Simulation summary

compound  space group  case  theory  result  observed
Ti2RuFeO6  R3  -  GGA-PBEsol  a 4.781 angstrom; unit-cell edge length c 14.50 angstrom; crystal density 6.051 g/cm³; mean nearest-neighbour distance 1.934 angstrom; shortest center-to-vertex distance in the Ru coordination polyhedron 2.032 angstrom; distance from Ru to its farthest first-shell neighbor 2.085 angstrom  -
MnSbSe2I  C2/m  +1.5% biaxial strain in the (001) plane  GGA-PBE  a 13.69 angstrom; b-axis length 4.122 angstrom; unit-cell edge length c 10.11 angstrom; crystal density 5.377 g/cm³; mean nearest-neighbour distance 2.694 angstrom; shortest center-to-vertex distance in the Se coordination polyhedron 2.635 angstrom  MnSbSe2I (C2/m): a = 13.319, b = 4.036, c = 10.105 Å (153 K, X-ray diffraction, on the paper's own axes)
ordered Ga0.5Al0.5N  P3m1  P3m1 atomic arrangement with 25% mixed pairs  GGA-PBE  a 3.173 angstrom; unit-cell edge length c 20.55 angstrom; crystal density 4.625 g/cm³; mean nearest-neighbour distance 1.925 angstrom  -
SnSi9  I-4  -  GGA-PBE  a 8.812 angstrom; unit-cell edge length c 5.582 angstrom; crystal density 2.846 g/cm³; mean nearest-neighbour distance 2.391 angstrom  -
IrMoO5  Amm2  -  GGA-PBE  a 3.775 angstrom; b-axis length 3.936 angstrom; unit-cell edge length c 12.46 angstrom; crystal density 6.606 g/cm³; mean nearest-neighbour distance 1.894 angstrom; shortest center-to-vertex distance in the O coordination polyhedron 1.783 angstrom  -
Si3GeSn2  Cm  -0.75% axial strain in the [001] direction  GGA-PBEsol  a 21.34 angstrom; b-axis length 4.137 angstrom; unit-cell edge length c 7.113 angstrom; crystal density 4.420 g/cm³; mean nearest-neighbour distance 2.453 angstrom; shortest center-to-vertex distance in the Sn coordination polyhedron 2.529 angstrom  -
ordered Zr0.5Ti0.5Se2  P-4m2  P = 2 GPa  GGA-PBEsol  a 4.467 angstrom; unit-cell edge length c 6.450 angstrom; crystal density 5.870 g/cm³; mean nearest-neighbour distance 2.600 angstrom; shortest center-to-vertex distance in the Se coordination polyhedron 2.568 angstrom; distance from Se to its farthest first-shell neighbor 3.351 angstrom  -
Ni4Ga2AlB2  P4/mmm  -  GGA-PBE  a 8.285 angstrom; unit-cell edge length c 2.828 angstrom  -
AuInCl4  C2/m  P = 2 GPa  PBE+D3(BJ)  a 11.19 angstrom; b-axis length 3.759 angstrom; unit-cell edge length c 6.812 angstrom; crystal density 5.366 g/cm³; mean nearest-neighbour distance 2.550 angstrom; ΔV/V -8.929 %  -
ordered CaHf0.5Zr0.5S3  R3  P = 4 GPa  GGA-PBE  a 6.682 angstrom; unit-cell edge length c 17.60 angstrom; crystal density 3.970 g/cm³; mean nearest-neighbour distance 2.567 angstrom; shortest center-to-vertex distance in the Ca coordination polyhedron 2.674 angstrom; distance from Ca to its farthest first-shell neighbor 2.849 angstrom  -
PdNiGeSi  Pmn21  -  GGA-PBE  a 3.414 angstrom; b-axis length 5.612 angstrom; unit-cell edge length c 6.043 angstrom; crystal density 7.625 g/cm³; mean nearest-neighbour distance 2.394 angstrom; shortest center-to-vertex distance in the Si coordination polyhedron 2.352 angstrom  -
LaCu2Si2  I4/mmm  -  r²SCAN  a 4.145 angstrom; unit-cell edge length c 9.908 angstrom; crystal density 6.286 g/cm³; mean nearest-neighbour distance 2.576 angstrom; shortest center-to-vertex distance in the La coordination polyhedron 3.173 angstrom; distance from La to its farthest first-shell neighbor 3.230 angstrom  a = 4.152, c = 9.932 Å (ThCr2Si2 type, powder, 300 K, X-ray diffraction)
Si7C3Ge4  Imm2  P = 10 GPa  GGA-PBEsol  a 3.436 angstrom; b-axis length 3.440 angstrom; unit-cell edge length c 34.74 angstrom; crystal density 4.231 g/cm³; mean nearest-neighbour distance 2.081 angstrom; shortest center-to-vertex distance in the Ge coordination polyhedron 2.250 angstrom  -
MnFe6Pt2Pd  P4mm  +0.5% axial strain in the [001] direction  GGA-PBEsol  a 2.700 angstrom; unit-cell edge length c 16.90 angstrom; crystal density 11.95 g/cm³; mean nearest-neighbour distance 2.525 angstrom; shortest center-to-vertex distance in the Mn coordination polyhedron 2.396 angstrom; distance from Mn to its farthest first-shell neighbor 2.397 angstrom  -
BaSnNb2O6  P4/mmm  -1% equibiaxial strain in (001)  GGA-PBEsol  a 4.014 angstrom; unit-cell edge length c 8.141 angstrom; crystal density 6.809 g/cm³; mean nearest-neighbour distance 2.179 angstrom; shortest center-to-vertex distance in the Sn coordination polyhedron 2.838 angstrom; distance from Sn to its farthest first-shell neighbor 2.840 angstrom  -
CuAu-I ordered In0.5Ga0.5As  P-4m2  -1.5% equibiaxial strain in (001)  GGA-PBE  a 4.156 angstrom; unit-cell edge length c 6.072 angstrom; crystal density 5.295 g/cm³; mean nearest-neighbour distance 2.543 angstrom; shortest center-to-vertex distance in the In coordination polyhedron 2.639 angstrom; distance from In to its farthest first-shell neighbor 2.639 angstrom  -